First-principles data

compound; symmetry; system; theory; remark; result; experiment
indium(III) chloride (InCl₃); -; two-dimensional structure, constrained to the InBr₃ lattice; BLYP; -; IP 7.81 eV; -
ZrWC; P3m1, #156; -0.75% (11-20) biaxial strain; PBE; -; mean atomic volume 14.3 Å^3/atom; -
GaInAsBi; R3m, #160; -; PW91; -; formation energy -0.13 eV/atom; -
SrInNiO₄; Pnma, #62; -; PBE+U; -; "a-axis length 6.473 Å; lattice parameter b 5.780 Å; lattice parameter c 12.25 Å"; -
Sr₂RuSnO₆; I4/m, #87; +3% strain applied along the [110] axis; PBEsol; -; net magnetic moment μ 0.20 μB per atom; -
VTaO₄; Cmc2₁, #36; under 10 GPa pressure; PBEsol; -; mean atomic volume 11.1 Å^3/atom; -
InGaAl₂Sb₄; Pm, #6; -0.5% strain applied along the [001] axis; PBEsol; doubtful: the gap is so narrow that the bands may be inverted; effective mass of electrons 0.04 m_e; -
Zr₆FeTe₂; P-62m, #189; -; LAK; -; D(E) averaged from about 0.2 eV below to about 0.2 eV above E_F 0.743 states/eV per atom; -
gamma′-TaCo₃; -; under 4.5 GPa pressure; PBE; -; mean atomic volume 11.9 Å^3/atom; TaCo3 (Pm-3m) at ambient pressure: volume 12.36 Å³/atom (diffraction)
In2Al3NAs4; Cm; -; MACE-MPA-0 (machine-learned potential); without LO-TO splitting; ω_max(Γ) 615 cm⁻¹; -
KSbSe₂; P2/c, #13; -; PET-MAD-S 1.6 (machine-learned potential); -; formation energy -0.83 eV/atom; -
YIn3Ga2N6; P3m1; -; MACE-MPA-0 (machine-learned potential); -; minimum optical phonon frequency ω_min at the Γ point (imaginary modes negative) -170.9 cm⁻¹; -
GaAlO3; R32; -3.6% biaxial strain in the (10-10) plane, other dimensions held; HSE06@PBE; -; calculated lowest direct band-gap energy E_dir 6.340 eV; GaAlO3 (alloy, R-3c): band gap 6.45 eV (film, XPS energy-loss onset)
ScBi₂FeO₆; R3, #146; +1% (0001) biaxial strain; PBEsol; not the ground state; "a-axis length 5.697 Å; lattice parameter c 13.96 Å; crystal density 7.806 g/cc; mean nearest-neighbour (NN) spacing 2.061 Å; minimum first-shell distance around Fe 1.959 Å; distance from Fe to its farthest first-shell neighbor 2.157 Å"; -
Nb5MoC3As3; P3m1; -; PET-MAD-S 1.6 (machine-learned potential); -; "G_VRH 94.57 GPa; Hill-averaged Young's modulus 245.1 GPa; elastic stiffness constant C11 305.1 GPa; elastic stiffness constant C12 118.0 GPa; elastic stiffness constant C13 156.3 GPa; elastic stiffness constant C33 340.0 GPa"; -
HfTi₃Si₈; C222, #21; +1% (001) biaxial strain; PBEsol; -; D(E) averaged from about 0.4 eV below to about 0.4 eV above E_F 0.345 states/eV per atom; -
YLuO₃; R3c, #161; +0.75% strain applied along the [11-20] axis; PBEsol; -; effective mass of electrons 0.44 m_e; -
Ga7AlP8; P3m1; -2% biaxial strain in the (0001) plane; revPBE; -; effective mass of electrons 0.32 m_e; -
CdZnSSe; P3m1, #156; -2% (0001) biaxial strain; HSE06@PBE; -; calculated lowest direct band-gap energy E_dir 1.247 eV; Cd0.5Zn0.5S0.5Se0.5 (wurtzite, P63mc): band gap 2.45 eV (film, 300 K, optical transmission)
TiSnSSe₃; -; two-dimensional structure; r2SCAN; -; minimum optical phonon frequency ω_min at the Γ point (imaginary modes negative) 55.59 cm⁻¹; -
beta1-trinickel silicide; -; -; PBEsol; -; minimum optical phonon frequency ω_min at the Γ point (imaginary modes negative) 208.7 cm⁻¹; -
Pb₂SnTiO₆; Amm2, #38; +1% (001) biaxial strain; PBEsol; -; mean atomic volume 13.2 Å^3/atom; -
In₅GaSe₆; -; two-dimensional structure; HSE06@PBE; doubtful; IP 6.44 eV; -
Ti₄AlSi₃; Pm, #6; -0.8% (010) biaxial strain; r2SCAN; -; "distance from Si to its farthest first-shell neighbor 2.784 Å; out-of-plane strain ε_⊥ for the (010) orientation 0.607 %"; -
β-silver bismuth selenide; -; -1.2% (11-20) biaxial strain; SevenNet-0 (machine-learned potential); -; "energy difference ΔE with respect to the unstrained lattice 1.581 meV per atom; average in-plane stress (tensile positive) -0.848 GPa"; -
ZnSnCl₆; R-3, #148; -; MACE-MPA-0 (machine-learned potential); -; minimum optical phonon frequency ω_min at the Γ point (imaginary modes negative) 50.74 cm⁻¹; -
Sr₃Zr₂O₇; I4/mmm, #139; -; PBEsol; -; calculated lowest direct band-gap energy E_dir 3.348 eV; -
Sc2ZrHfO7; Cmc21; -; PBE; -; formation energy -3.27 eV/atom; -
Ni₄Si₃Ge; Pm, #6; +2% strain applied along the [100] axis; PBE; -; mean atomic volume 12.7 Å^3/atom; -
TiSi2O6; C222; -0.75% biaxial strain in the (001) plane; PBEsol; doubtful; effective mass of electrons 3.20 m_e; -
ZrTi₇N₄; Cm, #8; -; LDA; doubtful: it includes the strain energy of another functional's geometry; formation energy -1.60 eV/atom; -
TaNbN2; C2; -3.6% uniaxial strain along [100]; PET-OMat-S (machine-learned potential); -; mean atomic volume 10.8 Å^3/atom; -